DFT results

According to HSE06 hybrid DFT, Al2 Pt4 Sc1 Ti1 in P4/mmm, #123 (same cell size and shape as ScTiNi4Al2) (remark: without LO-TO splitting) has a highest-frequency Γ mode without LO–TO splitting of 419 cm-1.
At the SevenNet-l3i5 (machine-learned potential) level, Sr2SiF8 in C2/m (+3% uniaxial strain along [001]) (remark: without LO-TO splitting) shows a highest-frequency Γ mode without LO–TO splitting of 782 cm-1.
At the r2SCAN meta-GGA level, Al3 As3 Ga1 P1 in Amm2, #38 (+1.5% (001) biaxial strain) (remark: without LO-TO splitting) shows a highest-frequency Γ mode without LO–TO splitting of 402 cm-1.
According to DFT (PBEsol), Al3 As1 P2 in P-4m2, #115 (at 3 GPa) (remark: without LO-TO splitting) has a highest-frequency Γ mode without LO–TO splitting of 477 cm-1.
According to r2SCAN meta-GGA, Ag1 Cu2 P1 S4 in Pmn21, #31 (-1.6% (001) biaxial strain) (remark: without LO-TO splitting) has a highest-frequency Γ mode without LO–TO splitting of 512 cm-1.
At the r2SCAN meta-GGA level, As1 B5 N2 P2 in Imm2, #44 (remark: without LO-TO splitting) shows a highest-frequency Γ mode without LO–TO splitting of 933 cm-1.
According to DFT (PBEsol), Hg1 Pb3 Se3 Te1 in R3m, #160 (remark: without LO-TO splitting) has a highest-frequency Γ mode without LO–TO splitting of 166 cm-1.
According to HSE06 hybrid DFT, SrMgHfPt2 in I-4m2 (remark: without LO-TO splitting) has a highest-frequency Γ mode without LO–TO splitting of 294 cm-1.
At the DFT (PBEsol) level, Be4 Ti1 Zr1 in Immm, #71 (under biaxial strain of +1% in the (001) plane, other dimensions fixed) (remark: without LO-TO splitting) shows a highest-frequency Γ mode without LO–TO splitting of 629 cm-1.
At the HSE06 hybrid DFT level, Al1 In2 Ir3 in P4/mmm, #123 (remark: without LO-TO splitting) shows a highest-frequency Γ mode without LO–TO splitting of 365 cm-1.
According to DFT-LDA, As4Se3 in R-3m (at 4.5 GPa) (remark: without LO-TO splitting) has a highest-frequency Γ mode without LO–TO splitting of 266 cm-1.
At the DFT (PBEsol) level, Ca5 Nb1 O6 in C2/m, #12 (under uniaxial strain of +1.2% in the [100] direction) (remark: without LO-TO splitting) shows a highest-frequency Γ mode without LO–TO splitting of 431 cm-1.
At the DFT (PBEsol) level, Mg1 Ni1 P1 in P63/mmc, #194 (remark: without LO-TO splitting) shows a highest-frequency Γ mode without LO–TO splitting of 413 cm-1.
According to r2SCAN meta-GGA, Bi1 Br6 Mg1 Tl1 in P312, #149 (remark: without LO-TO splitting) has a highest-frequency Γ mode without LO–TO splitting of 226 cm-1.
At the DFT (PBEsol) level, S1 Sr3 Te2 in I4/mmm, #139 (remark: without LO-TO splitting) shows a highest-frequency Γ mode without LO–TO splitting of 211 cm-1.
At the PET-OMAD-S (machine-learned potential) level, Be1 Pb1 S2 in C2/m, #12 (remark: without LO-TO splitting) shows a highest-frequency Γ mode without LO–TO splitting of 595 cm-1.
At the r2SCAN meta-GGA level, Ga2 Ge1 In1 in P4/mmm, #123 (remark: without LO-TO splitting) shows a highest-frequency Γ mode without LO–TO splitting of 138 cm-1.
Measurements on Na2WO4 (cubic spinel, Fd-3m) find a highest zone-centre phonon of 925 cm⁻¹ (powder, 300 K, Raman spectroscopy). At the r2SCAN meta-GGA level, Na2WO4 in I-42m (remark: without LO-TO splitting) shows a highest-frequency Γ mode without LO–TO splitting of 939 cm-1.
According to r²SCAN+rVV10, F1 In1 in I4/mmm, #139 (remark: without LO-TO splitting) has a highest-frequency Γ mode without LO–TO splitting of 310 cm-1.
According to r2SCAN meta-GGA, Sc5Al2N7 in R-3m (remark: without LO-TO splitting) has a highest-frequency Γ mode without LO–TO splitting of 738 cm-1.
As measured, Pb1 Te1 (Fm-3m) has a highest zone-centre phonon of 31.7 cm⁻¹ (a transverse optical mode, at 300 K). According to GAM, Pb1 Te1 in P63/mmc, #194 (remark: without LO-TO splitting) has a highest-frequency Γ mode without LO–TO splitting of 95 cm-1.
At the DFT (PBEsol) level, Ba2 Bi2 O5 in P4/mmm, #123 (remark: without LO-TO splitting) shows a highest-frequency Γ mode without LO–TO splitting of 572 cm-1.
At the r2SCAN meta-GGA level, Ga7P5As2 in R3m (remark: without LO-TO splitting) shows a highest-frequency Γ mode without LO–TO splitting of 387 cm-1.
At the PET-OMAD-S (machine-learned potential) level, Al3 As1 In2 N4 in R3m, #160 (remark: without LO-TO splitting) shows a highest-frequency Γ mode without LO–TO splitting of 743 cm-1.
When In2S3 (beta, I41/amd) is measured, the highest zone-centre phonon is 368 cm⁻¹ (300 K, Raman). According to r2SCAN meta-GGA, In2S3 in R-3 (remark: without LO-TO splitting) has a highest-frequency Γ mode without LO–TO splitting of 333 cm-1.
According to r2SCAN meta-GGA, Al5 As3 P2 in I-4m2, #119 (under biaxial strain of +2% in the (110) plane, other dimensions fixed) (remark: without LO-TO splitting) has a highest-frequency Γ mode without LO–TO splitting of 434 cm-1.
According to HSE12s, Al1 Cu1 Ga1 Zr1 in Pmmm, #47 (remark: without LO-TO splitting) has a highest-frequency Γ mode without LO–TO splitting of 330 cm-1.
At the rVV10 level, YFBr2 in P63/mmc (remark: without LO-TO splitting) shows a highest-frequency Γ mode without LO–TO splitting of 341 cm-1.
At the DFT (PBEsol) level, Hg1 Mg2 S4 Zn1 in P3m1, #156 (remark: without LO-TO splitting) shows a highest-frequency Γ mode without LO–TO splitting of 377 cm-1.
According to r2SCAN meta-GGA, Ba1 Y1 Zn4 in Immm, #71 (same cell size and shape as CaYZn4) (remark: without LO-TO splitting) has a highest-frequency Γ mode without LO–TO splitting of 196 cm-1.
According to MACE-MPA-0 (machine-learned potential), YbPd2Si2 in I4/mmm (on the lattice of YbNi2Si2) (remark: without LO-TO splitting) has a highest-frequency Γ mode without LO–TO splitting of 547 cm-1.
In experiments on Ge3N4 (Fd-3m) at ambient pressure, the highest zone-centre phonon is 854 cm⁻¹ (polycrystal, Raman). According to r2SCAN meta-GGA, gamma-Ge3N4 (at 2.5 GPa) (remark: without LO-TO splitting) has a highest-frequency Γ mode without LO–TO splitting of 867 cm-1.